DFT (r2SCAN) predicts that Ba4CaCu2O6(CO3) (Amm2) (remark: Its Cu is formally divalent, but has no moment here. Opposed spins weren't tried, and may lie lower and have a far wider gap, so this state and its values may be false; without LO-TO splitting) has a highest optical phonon frequency at Γ of 1435 1/cm.
DFT (r2SCAN) gives MgB4 (Pnma) (remark: without LO-TO splitting) a highest optical phonon frequency at Γ of 1130 1/cm.
DFT (r2SCAN) predicts that YF3 (P63/m) (remark: without LO-TO splitting) has a highest optical phonon frequency at Γ of 470 1/cm. Experiment gives YF3 (Pnma) a highest zone-centre phonon of 514 cm⁻¹ (295 K, polarized Raman).
r2SCAN+rVV10 predicts that CaYCuTe3 (P2_1/m) (remark: without LO-TO splitting) has a highest optical phonon frequency at Γ of 192 1/cm.
DFT (r2SCAN) gives Sr2CuRhO6 (I4/m) (remark: without LO-TO splitting) a highest optical phonon frequency at Γ of 646 1/cm.
DFT (r2SCAN) predicts that SrMg (Pm-3m) (remark: without LO-TO splitting) has a highest optical phonon frequency at Γ of 171 1/cm.
DFT (r2SCAN) predicts that LaTeF (P6_3/mmc) (remark: without LO-TO splitting) has a highest optical phonon frequency at Γ of 254 1/cm.
DFT (r2SCAN) predicts that CaBe2P2 (P-3m1) (remark: without LO-TO splitting) has a highest optical phonon frequency at Γ of 526 1/cm.
DFT (r2SCAN) gives Nd2HfS5 (Pnma) (remark: without LO-TO splitting) a highest optical phonon frequency at Γ of 347 1/cm.
DFT (r2SCAN) gives CoPS (Pbca) (remark: without LO-TO splitting) a highest optical phonon frequency at Γ of 481 1/cm.
r2SCAN+U gives ScInW2O8 (P-3m1) (remark: without LO-TO splitting) a highest optical phonon frequency at Γ of 1012 1/cm.
PBEsol+U gives wolframite-type NiMoO4 (P2/c) (remark: without LO-TO splitting) a highest optical phonon frequency at Γ of 858 1/cm. Measurements on it find a highest zone-centre phonon of 852 cm⁻¹ (polycrystal, 295 K, Raman spectroscopy).
r2SCAN+U predicts that FeGeSbO6 (P4_2nm) (remark: without LO-TO splitting) has a highest optical phonon frequency at Γ of 797 1/cm.
DFT (r2SCAN) gives KPb (I4_1/acd) (remark: without LO-TO splitting) a highest optical phonon frequency at Γ of 134 1/cm.
DFT (r2SCAN) predicts that Mg7SiN6 (Ibam) (remark: without LO-TO splitting) has a highest optical phonon frequency at Γ of 864 1/cm.
r2SCAN+U predicts that Ti2V2O7 (P1) (remark: without LO-TO splitting) has a highest optical phonon frequency at Γ of 777 1/cm.
DFT (r2SCAN) predicts that AgGa(SO4)2 (C2/m) (remark: without LO-TO splitting) has a highest optical phonon frequency at Γ of 1283 1/cm.
DFT (r2SCAN) predicts that double perovskite Sr2AlTaO6 (Fm-3m) (remark: without LO-TO splitting) has a highest optical phonon frequency at Γ of 868 1/cm.
DFT (r2SCAN) predicts that LaAsS3 (P2_1/m) (remark: has imaginary modes; without LO-TO splitting) has a highest optical phonon frequency at Γ of 404 1/cm.
r2SCAN+rVV10 gives Tl6SBr4 (P4/mnc) (remark: without LO-TO splitting) a highest optical phonon frequency at Γ of 187 1/cm.
r2SCAN+U predicts that AgFe(SO4)2 (C2/m) (remark: without LO-TO splitting) has a highest optical phonon frequency at Γ of 1261 1/cm.
DFT (r2SCAN) predicts that BaCu2GeS4 (P3_121) (remark: without LO-TO splitting) has a highest optical phonon frequency at Γ of 389 1/cm.
DFT (r2SCAN) gives wurtzite BeTe (P63mc) (remark: without LO-TO splitting) a highest optical phonon frequency at Γ of 501 1/cm. When BeTe (F-43m) is measured, the highest zone-centre phonon is 461 cm⁻¹ (film, Raman scattering).
r2SCAN+rVV10 gives Ga2Te2S (Cc) (remark: without LO-TO splitting) a highest optical phonon frequency at Γ of 374 1/cm.